Calculated properties

formula & space group & system & functional & calculated band-gap energy [eV] & measured \\
\hline
Ga4AlPAs4 & R3m & biaxial ε∥ = +1%, (0001) plane & optB88-vdW & 0.72 & - \\
PbSi2N4 & Pm & - & WC & 0.83 & - \\
lead hafnate & Pm-3m & in the PbTiO3 lattice & DFT (PBE) & 2.50 & unstrained PbHfO3 (perovskite, Pbam): band gap = 3.4 eV (optical measurement) \\
stannic oxide & P3221 & - & HSE06@PBE & 3.28 & SnO2 (phase not stated): band gap = 3.5 eV (before swift heavy ion irradiation) \\